Calculated properties

## Be2Pb5S5Se2 (space group Cm, no. 8)
DFT-PBEsol results
computed direct band gap: 0.964 eV

## Hg4Cd2SeTe5 (space group Cm)
M06-SX results
computed direct band gap: 0.416 eV

## Zn8S5Se2Te (space group P3m1), +1.5% biaxial strain in the (0001) plane
PBE0 results
computed direct band gap: 1.922 eV
50th-percentile optical transition energy: 7.383 eV

## Al3PAs2 (space group I-4m2, no. 119)
evGW0@r²SCAN results
computed direct band gap: 2.674 eV

## Ag4In4Se5S3 (space group P1), +1% biaxial strain in the (001) plane
DFT-HSE06 results
computed direct band gap: 1.325 eV
energy relative to the unstrained structure: 1.156 meV/atom
direction-averaged in-plane stress σip (positive for tension): 0.710 GPa

## Cs3Ag2I (space group P4/mmm, no. 123)
DFT-r2SCAN results
computed direct band gap: 1.179 eV

## Mg4AlGaO7 (space group P63/mmc)
ωB97X results
computed direct band gap: 9.961 eV

## Sc4Si3GeO14 (space group R-3m, no. 166)
B1WC results
computed direct band gap: 5.394 eV
50th-percentile optical transition energy: 10.98 eV

## La2ZnPtO6 (space group C2/m, no. 12)
HSE12s results
computed direct band gap: 3.782 eV

## C4H11NO2 (space group P2_1/c, no. 14), external pressure of 4.5 GPa
DFT (LDA) results
computed direct band gap: 5.310 eV

## Cs2Rh2NiS4 (space group Cmme, no. 67), under biaxial strain of -1.6% in the (001) plane
DFT-HSE06 results
computed direct band gap: 0.668 eV

## Ga2STe2 (space group Imm2, no. 44), ε_biax = +1.5% in the (100) plane, all other strains zero
DSH results
computed direct band gap: 2.679 eV

## Ba2WO5 (space group Pnma), +0.75% shear strain between [001] and [100]
CAM-B3LYP results
computed direct band gap: 7.550 eV
experimental value: unstrained Ba2WO5 (Pnma): band gap 3.9 eV (powder, UV-vis diffuse reflectance)

## KRb3Li4Te4 (space group I4mm, no. 107), under biaxial strain of -1.5% in the (001) plane
N12 results
computed direct band gap: 2.148 eV

## YInPb2O7 (space group Imma, no. 74)
r²SCAN-L results
computed direct band gap: 0.490 eV

## Ca2GeO4 (space group Ama2, no. 40), at the lattice parameters of Sr2GeO4
DFT-r2SCAN results
computed direct band gap: 3.589 eV